Simulation summary

crystal	symmetry	system	theory	remark	result	observed
Cu2 Mn1 S4 Sn1	I-4, No. 82	-	PBE	-	net magnetization 0.62 Bohr magnetons per atom	Cu2 Mn1 S4 Sn1 (I-42m): saturation moment per atom = 0.5875 μB (in a saturating field, 1.4 K, vibrating-sample magnetometry)
As5 Ga1 In4	R3m, No. 160	at the lattice parameters of In4GaSb5	r²SCAN	-	calculated energy gap 0.00 eV	Ga0.2In0.8As (alloy, F-43m): band gap = 0.51 eV (film, 300 K, direct, epitaxial single crystal on (100) GaAs, n = 1e17 to 1e18 cm-3, electroreflectance)
FePtNi2	P-6m2	+1.2% uniaxial strain along [1-100]	PBE	-	average strain perpendicular to the loading direction -0.336 %	-
Ba1 O7 Sn1 Ti2	Imma, No. 74	-	LAK	doubtful: it includes the strain energy of another functional's geometry	E_f -2.85 eV atom⁻¹	-
rock-salt YSb	Fm-3m	-	PBE	-	cell volume per atom 29.9 A^3/atom	volume = 29.28 Å³/atom (diffraction)
Be1 S1 Te1 Zn1	Cm, No. 8	(001) in-plane biaxial strain of -0.8%	r²SCAN	-	average electron effective mass 0.38 m_e	-
wurtzite AlAs	P63mc	-	HSE06@PBE	-	calculated minimum direct band gap 2.510 eV	AlAs (F-43m): smallest direct gap = 3.0 eV (approximate)
Be1 Pb1 S1 Se1	P6_3mc, No. 186	-	rev-vdW-DF2	doubtful: the gap is so narrow that the bands may be inverted	average electron effective mass 0.34 m_e	-
Bi1 Ge1 Sb3 Te7	P3m1, No. 156	(0001) in-plane biaxial strain of -2.4%	rev-vdW-DF2	-	strain-induced change in total energy 8.156 meV/atom; average in-plane stress (tensile positive) -1.751 GPa	-
Al1 Ga4 P5	I-4, No. 82	-	PBE	-	D_calc 3.669 g/cm^3; average nearest-neighbor distance ⟨d_NN⟩ 2.381 Å; lattice constant a 8.704 Å; lattice constant c 5.505 Å; average P-site bond length (4 nearest neighbors) 2.384 Å	-
KI	Fm-3m	-	TPSS	-	shear modulus (VRH average) 5.28 GPa; Young's modulus E in the Hill approximation 13.34 GPa; elastic modulus C11 21.33 GPa; elastic modulus C12 3.44 GPa; elastic modulus C44 3.65 GPa	shear modulus = 5.97 GPa (rock salt, single crystal, 295 K, Hill average of single-crystal constants, ultrasonic pulse), Young's modulus = 14 GPa, C11 = 27.4 GPa (cubic, single crystal, 298 K), C12 = 4.5 GPa (295 K), C44 = 3.64 GPa (ultrasonic pulse technique)
O6 V2 Zn1	C2, No. 5	(001) in-plane biaxial strain of +0.8%	r²SCAN	doubtful: this method may have relaxed the cell to another structure than the given one	harmonic mean of the directional hole effective masses 2.238 m_e	-
Ti2Ni	Fd-3m	at 1.5 GPa	PBEsol	doubtful: the average over energy may be far from the value at the Fermi level itself, and can even change the other way	density of states N(E) averaged over approximately E_F ± 0.4 eV 1.456 states/eV per atom	-
Cd2 Mg1 S5 Zn2	R3m, No. 160	pressure: 4 GPa	PBE	-	average electron effective mass 0.18 m_e	-
Sb2Se2Te	R-3m	+3% biaxial strain in the (0001) plane	GLLB-SC	-	calculated energy gap 0.43 eV	-
Ta1 Zr1	P-3m1, No. 164	-	rSCAN	-	E_f 0.27 eV atom⁻¹	-
Hf1 O8 Si1 Zr2	Amm2, No. 38	-	LDA	doubtful: it includes the strain energy of another functional's geometry	E_f -3.51 eV atom⁻¹	-
Cs2 F1 I1	R-3m, No. 166	pressure: 4.5 GPa	r²SCAN+D3(BJ)	-	calculated energy gap 4.01 eV	-
GeSi2O6	C2	-	PBE	-	lattice constant a 8.803 Å; lattice parameter b 5.001 Å; lattice constant c 5.587 Å; D_calc 3.036 g/cm^3; average nearest-neighbor distance ⟨d_NN⟩ 1.656 Å; lattice parameter β (conventional cell) 90.67 °	-
O5 Sn1 W1	Pm, No. 6	(010) in-plane biaxial strain of +2.25%	rSCAN	doubtful	average electron effective mass 1.00 m_e	-
Al2 Ga1 In1 O6	R3, No. 146	-3% strain applied along the [11-20] axis	LDA	-	average electron effective mass 0.32 m_e	-
Pt1 Se2	-	sheet	r²SCAN	-	CBM depth below vacuum 4.38 eV	-
Ge4 Si1 Sn1	P3m1, No. 156	-	PBE	without LO-TO splitting	maximum zone-center phonon frequency (no LO-TO splitting) 368 1/cm	-
β-Ge3N4	P63/m	-	PBE	-	lattice constant a 8.122 Å; lattice constant c 3.111 Å; D_calc 5.118 g/cm^3; average nearest-neighbor distance ⟨d_NN⟩ 1.852 Å; minimum distance from Ge to its nearest neighbors 1.850 Å; longest Ge–neighbour distance in the first coordination sphere 1.863 Å	a = 8.028, c = 3.077 Å (β); Ge3N4 (phase not stated): density = 5.24 g/cm³ (298 K)